| crystal | symmetry | case | theory | remark | result | measured |
|---|---|---|---|---|---|---|
| CaPbTe2 | R-3m | (11-20) surface, thickness t = 9.0 Å | PET-OMat-S (machine-learned potential) | - | surface energy 0.4 J/m2 | - |
| molybdenum diselenide (MoSe2) | - | substitutional vanadium on the Mo site in a sheet, 25% V doping | r2SCAN meta-GGA | doubtful | total spin moment per cell 0.999 Bohr magnetons; maximum local spin moment 0.699 Bohr magnetons | - |
| low cristobalite (silica) | - | (0 0 1) surface, thickness t = 5.3 Å | GGA-PBEsol | - | computed lowest direct bandgap 3.313 eV | bulk SiO2 (P42/mnm): optical gap = 8.75 eV (single crystal, 290 K, optical absorption threshold) |
| IrPtPd2Si4 | Pm | substitutional Cd on the Pd site (next to 2 Pd, 2 Pt and 6 Si), 25% Cd doping | r2SCAN+SOC | - | N(E) within ~0.4 eV of E_F 0.248 states/eV per atom | - |
| silver (Ag) | - | (1 1 1) surface, thickness t = 9.6 Å | RPBE | - | surface energy 0.6 J/m2 | Ag (Fm-3m): mean surface energy = 1.14 J/m² |
| ordered Mg0.5Cd0.5In2O4 | F-43m | - | GGA-PBE | - | G_H 50.13 GPa; Young's modulus E in the Hill approximation 133.0 GPa; highest Gamma-point phonon wavenumber of the calculated cell 589.0 cm⁻¹; energy of mixing ΔE_mix (reference states: MgIn2O4 and CdIn2O4, both in space group Fd-3m) 10.07 meV atom⁻¹; Poisson's ratio from the Hill-averaged bulk and shear moduli 0.327; polycrystalline P-wave velocity 5.614 km s⁻¹ | - |
| silicon (Si) | I4_1/amd | biaxially strained by -0.8% in the (001) plane | GGA-PBEsol | - | cell parameter a 3.822 Å; cell parameter along the c axis 5.459 Å | - |
| Ni3Al4 | C2/m | - | GGA-PBEsol | - | cell parameter a 11.24 Å; cell length b 3.843 Å; cell parameter along the c axis 4.770 Å; D_calc 4.809 g cm⁻³; mean nearest-neighbour distance 2.394 Å; β (conventional cell) 107.9 ° | - |
| Nb3Ag | P2/m | neutral antisite Ag on the Nb sublattice (site 1 of 2), supercell of 32 atoms | GGA-PBEsol | - | N(E) within ~0.4 eV of E_F 0.824 states/eV per atom | - |
| Ni | Fm-3m | (001) surface, 5.3 Å film | GGA-PBE | - | net magnetic moment μ 0.7 μB/atom | - |
| Ga4AlSb5 | R3m | (11-20) surface, 6.5 Å film | GGA-PBEsol | - | surface energy 0.6 J/m2 | - |
| FeCo | P-6m2 | (11-20) surface, thickness t = 8.5 Å | GGA-PBE | doubtful | work function 4.3 eV | - |
| HfTiO4 | P21/m | (010) surface, 5.5 Å film | GGA-PBE | doubtful: the cell's symmetry or starting geometry may have kept it from a lower structure | conduction band minimum below the vacuum level 3.7 eV | - |
| 2H-silicon carbide | - | - | HSE06@PBE | - | computed bandgap 3.2 eV | band gap = 3.2 eV (2H) |
| TiTaN2 | P-3m1 | (10-10) surface, thickness t = 10.2 Å | r2SCAN+SOC | doubtful: it includes the strain energy of another functional's geometry | surface energy 2.0 J/m2 | - |
| PtAgCuZn | Pmm2 | (1 1 0) surface, thickness t = 11.2 Å | optB88-vdW | doubtful: it includes the strain energy of another functional's geometry | surface energy 1.2 J/m2 | - |
| In3GaAl2Sb6 | P-4m2 | neutral In-site vacancy (site 2 of 2), 24-atom cell, chemical potentials of the pure elements | SevenNet-l3i5 (machine-learned potential) | - | formation enthalpy 1.4 eV | - |
| InTaS2Se2 | Pm | two-dimensional (2D) nanosheet, 3-layer stack | r2SCAN meta-GGA | doubtful: the smearing may have much effect on the result | conduction band minimum below the vacuum level 5.7 eV | - |
| LaYAl2O6 | R32 | neutral antisite Al on the La sublattice, supercell of 40 atoms | GGA-PBE | - | average outward movement of the atoms coordinating the defect site -0.501 Å; maximum host-atom displacement 0.501 Å | - |
| TaIrO4 | Pmn2_1 | substitutional La on the Ta site, 1 out of 4 | GGA-PBE | doubtful: it includes the strain energy of another functional's geometry | energy of substitution -2.0 eV | - |
| Ti3CrN4 | C2/m | - | SevenNet-0 (machine-learned potential) | - | G_H 102.9 GPa; Young's modulus E in the Hill approximation 269.6 GPa; Poisson's ratio from the Hill-averaged bulk and shear moduli 0.310; polycrystalline P-wave velocity 8.190 km s⁻¹; v_t (polycrystal) 4.299 km s⁻¹; Θ_D (elastic) 678.7 K | - |
| ZrMoS4 | P-6m2 | - | LAK | doubtful | N(E) within ~0.4 eV of E_F 0.152 states/eV per atom | - |
| tantalum digermanide (TaGe2) | P6_222 | - | DFT-LDA | - | computed bandgap 0.0 eV | band gap = 0 eV (C40, a metal, no gap) |
| ordered ZrSTe0.375Se0.625 | - | two-dimensional (2D) nanosheet | HSE06 hybrid DFT | - | VBM depth below vacuum 5.5 eV | - |
| ordered Cd0.25Hg0.75Te | P-43m | - | Stillinger-Weber (force field) | - | highest Gamma-point phonon wavenumber of the calculated cell 186.6 cm⁻¹; energy of mixing ΔE_mix (reference states: HgTe and CdTe, both in space group F-43m) 0.013 meV atom⁻¹ | - |
| NbMoAl6 | P4/mmm | Ge substituting for Al (next to 8 Al and 4 Mo), 1 in 24 | SevenNet-l3i5 (machine-learned potential) | - | energy of substitution 0.3 eV | - |
| Mg4ZnCd2O7 | Cm | - | GGA-PBEsol | - | effective mass of electrons 0.24 mₑ | - |
| Mg2Cd3ZnTe6 | C222 | substitutional Sb on the Te site (next to 2 Cd, 1 Mg and 1 Zn), 16.7% Sb doping | GGA-PBE | - | cell parameter a 6.383 Å; cell length b 20.15 Å; cell parameter along the c axis 6.414 Å; mean distance between the dopant and its 4 nearest neighbours 2.780 Å; relative change in volume per atom -0.230 % | - |
| MoGeSi | I4mm | (1 1 0) surface, thickness t = 9.2 Å | PET-OMAD-S (machine-learned potential) | - | surface energy 1.9 J/m2 | - |
| HfTi2NiSi4 | Pm | - | GGA-PBEsol | - | ΔH_f -0.6 eV/atom | - |
| Si7C | P-43m | neutral Si-site vacancy (next to 1 C), supercell of 32 atoms | GFN1-xTB (tight binding) | - | N(E) within ~0.4 eV of E_F 0.344 states/eV per atom | - |
| Au3Cu | - | (111) film, about 9 Å thick, with Ni for the outermost Au | GGA-PBEsol | - | net magnetic moment μ 0.2 μB/atom | - |